crystal; space group; case; method; remark; result; lab value
Al₂S₃; I4₁md; Sb on the S site (Sb_S) (3-fold site), 1 out of 24; HSE06 hybrid DFT; -; "theoretical widest gap near the Fermi level 1.462 eV; theoretical gap between filled and empty levels 1.183 eV; net spin moment of the cell 1 μB; largest spin moment on one atom 0.327 μB"; undoped Al2S3 (wurtzite): band gap 4.1 eV (298 K)
Al6As5Sb; Pmm2; neutral As-on-Sb antisite, 48-atom cell; DFT-LDA; -; "theoretical widest gap near the Fermi level 1.134 eV; theoretical gap between filled and empty levels 1.134 eV"; -
FeSi-type RuGe; -; -; HSE03; -; "theoretical widest gap near the Fermi level 0.479 eV; theoretical gap between filled and empty levels 0.479 eV"; band gap 0.15 eV (B20 cubic, ceramic, electrical resistivity)
Ag₃VSe₄; Pmn2₁; Ti on the vanadium site (Ti_V), 1 out of 4; HSE06 hybrid DFT; -; "theoretical widest gap near the Fermi level 1.054 eV; theoretical gap between filled and empty levels 0.000 eV"; -
Sb2OSSe; C2/m; -; r2SCAN+D4; -; "theoretical widest gap near the Fermi level 1.289 eV; theoretical gap between filled and empty levels 1.289 eV"; -
double perovskite Sr₂AlTaO₆; Fm3̄m; Ca on the Sr site (Ca_Sr), 1 out of 8; r2SCAN+D3(BJ)-ATM; -; "theoretical widest gap near the Fermi level 4.189 eV; theoretical gap between filled and empty levels 4.189 eV"; -
half-Heusler LiZnAs; F4̄3m; neutral As vacancy (V_As), 48-atom supercell; r2SCAN+D4; doubtful; theoretical widest gap near the Fermi level 1.210 eV; undoped LiZnAs (F-43m): band gap 1.51 eV
Ba₂BiNbO₆; R3; -; HSE06 hybrid DFT; -; "theoretical widest gap near the Fermi level 4.010 eV; theoretical gap between filled and empty levels 4.010 eV"; Ba2BiNbO6 (double perovskite, R-3): band gap 2.8 eV (film, 300 K, UV-vis-NIR absorption)
RbSO₂H; C2/m; -; optB86b-vdW; -; "theoretical widest gap near the Fermi level 3.352 eV; theoretical gap between filled and empty levels 3.352 eV"; -
BeAs₂; P2₁/c; -; evGW0@r2SCAN; -; "theoretical widest gap near the Fermi level 1.329 eV; theoretical gap between filled and empty levels 1.329 eV"; -
Cd2Zn3S3Se2; Imm2; neutral Se vacancy (next to 4 Zn), 30-atom cell; HSE06 hybrid DFT; -; "theoretical widest gap near the Fermi level 2.219 eV; theoretical gap between filled and empty levels 2.219 eV"; -
InGa₃S₄; R3m; -; HSE06+D3(BJ); -; "theoretical widest gap near the Fermi level 2.087 eV; theoretical gap between filled and empty levels 2.087 eV"; -
B₄P₃Sb; Amm2; -; GFN1-xTB (tight binding); -; "theoretical widest gap near the Fermi level 1.031 eV; theoretical gap between filled and empty levels 1.031 eV"; -
KAs₄O₆Br; P6/mmm; neutral K self-interstitial (Kᵢ), 36-atom supercell; r2SCAN+D3(BJ)-ATM; -; "theoretical widest gap near the Fermi level 3.116 eV; theoretical gap between filled and empty levels 0.000 eV"; -
ScAlO₃ perovskite; -; As on the O site (As_O) (site 1 of 2), 1 out of 24; r2SCAN meta-GGA; -; "theoretical widest gap near the Fermi level 1.699 eV; theoretical gap between filled and empty levels 1.060 eV"; -
Cd3ZnSn2O8; Pm; -; r2SCAN+D3(BJ); -; "theoretical widest gap near the Fermi level 1.265 eV; theoretical gap between filled and empty levels 1.265 eV"; -